## Ag₂Al₆AsP₃S₄ (P2/m)
DFT-HSE06 results
calculated band gap: 2.85 eV

## Ge₂Se₃ (Cmc2₁)
r2SCAN+rVV10 results
calculated least direct gap: 1.08 eV

## Sr12RuGe3H6O4 (Im-3)
DFT-HSE06 results
calculated band gap: 0.95 eV

## La₃NSb (Cmcm)
DFT-r2SCAN results
density: 6.74 g/cm³
cohesive energy: 5.05 eV/atom
states at Fermi level: 0.467 per eV per atom

## SrO3 (Aea2), neutral Sr vacancy, Sr-rich
DFT-r2SCAN results
formation energy: 7.88 eV

## BCo₂Fe (Pnma)
DFT-r2SCAN results
elongation of the equilibrium shape: 1.01
flatness of the equilibrium shape: 1.04
share of the equilibrium shape on its main form of face: 20 %
mean surface energy of the equilibrium shape: 2.66 J/m²
formation energy of a 5 nm particle: 0.017 eV per atom
sphericity of the equilibrium shape: 0.97

## Rb2SnTe5 (I4/mcm)
DD-RSH-CAM with spin-orbit coupling results
calculated band gap: 1.12 eV

## HoCoSi (Pnma)
DFT-r2SCAN results
remark: 4f moments left out
largest atomic moment: 0.99 μB
magnetisation: 0.00 T
size of the spin polarisation at Fermi level: 0.00 %
lead of parallel spins over the best other order: -29 meV per magnetic atom

## N₃OSc₄ (Pm-3m)
DFT-r2SCAN results
net magnetic moment: 0.00 μB per atom

## N₅Ti₃W (Cmmm)
DFT-r2SCAN results
volume: 10.1 Å³ per atom

## Ga₃Ni₂Pt (011) surface (P2₁2₁2₁), spin-unpolarized
DFT-r2SCAN results
surface energy: 1.46 J/m²

## CsCa2PdSbO6 (C2/c)
r2SCAN+rVV10 results
volume: 15.2 Å³ per atom

## O₃Rh₂ (10-14) surface (R-3c)
r2SCAN+rVV10 results
surface energy: 2.22 J/m²

## MoO₃ (C2/c)
DFT (LDA) results
volume: 13.8 Å³ per atom
experimental value: MoO3 (Pnma): volume 12.68 Å³/atom (diffraction)

## Ba4CuNiTi2O12 (Cm)
DFT-r2SCAN results
formation energy: -2.56 eV per atom

## Ge₁₃Li₃Mg₂₂Zr (13-41) surface (R3)
DFT-r2SCAN results
remark: on the Mg12Zr side of (13−41), N next to Zr, H to Ge and Zr
barrier to splitting adsorbed NH3 in r2SCAN: 0.91 eV
transition-state energy for splitting NH3 in r2SCAN: -0.62 eV
energy of NH3's fragments side by side in r2SCAN: -1.27 eV

## O₈V₇ (I-42m)
DFT-r2SCAN results
formation energy: -2.37 eV per atom

## Cu₄Mg₄NiO₉ (80-1) surface (C2/m), slab: large
the study of adsorption in HSE06+D4 (starting from r2SCAN's structures) results
adsorption energy of OH by HSE06+D4: 1.72 eV

## GePdTi₆ (Pm-3)
DFT-r2SCAN results
volume: 16.0 Å³ per atom

## Ce2Y2UO10 (R-3m), (01-15) surface
DFT-r2SCAN results
ionization potential: 6.47 eV

## B₈Hf₅Sn₂ (P-6m2)
DFT-r2SCAN results
density: 10.71 g/cm³
energy above competing phases: 21 meV/atom
cohesive energy: 6.75 eV/atom
states at Fermi level: 0.13 per eV per atom

## As₁₀Bi₆O₂₃ (P1)
DFT-r2SCAN results
formation energy: -1.27 eV per atom

## Na₃P₂Ta (Ibam)
r2SCAN+rVV10 results
bulk modulus: 33 GPa

## NiAs-type PtSb (P63/mmc)
r2SCAN-L results
volume: 21.4 Å³ per atom
experimental value: volume 20.10 Å³/atom (diffraction)

## CaCo₃HfMgNaSi₃ (P4/nmm)
r2SCAN+rVV10 results
calculated band gap: 0.00 eV

## FGa₂LuMgSe₆Sr (P312)
DFT-r2SCAN results
electronic permittivity by r2SCAN: 5.27

## perovskite-type BRh₃Y (221) surface (Pm-3m)
DFT-PBEsol results
surface energy: 2.50 J/m²

## Ba₂₄F₂₄N₇Sb (Cm)
r2SCANh results
volume: 23.7 Å³ per atom

## 4H-BaMnO₃ (P6₃/mmc), ion: Cu, by: interstitial, directions: 1
r2SCAN (on a learned potential's structures, which DFT didn't relax again where its forces were small, with any size correction from that potential's own relaxations) results
remark: here with no correction for the supercell's size
migration barrier for interstitial Cu along the easiest path: 2.70 eV

## CsTe₉Zr₈ (P-6m2)
DFT-r2SCAN results
volume: 26.1 Å³ per atom

## LuV₃₀C₃₀H (R-3)
DFT-r2SCAN results
bulk modulus: 293 GPa

## monoclinic BaBiO₃ (C2/m), Hᵢ
the study of a defect (r2SCAN, against HSE06's band edges) results
defect's formation energy in mid-gap, under the growth that favours it: 0.78 eV